Simulation summary

Formula & Theory & Remark & Voigt–Reuss–Hill shear modulus [GPa] & Young's modulus (Voigt–Reuss–Hill average) [GPa] & Elastic stiffness constant C11 [GPa] & Elastic stiffness constant C12 [GPa] & Elastic stiffness constant C44 [GPa] & ν (Hill average) & expt. \\
\hline
cubic chromium mononitride & PET-OMat-S (machine-learned potential) & not the ground state & 136.0 & 332.9 & 453.0 & 74.48 & 108.8 & 0.224 & Young's modulus = 400 GPa (298 K); CrN (Fm-3m): C11 = 540 GPa (film, X-ray diffraction strain analysis of a polycrystalline coating), Poisson's ratio = 0.22 (film) \\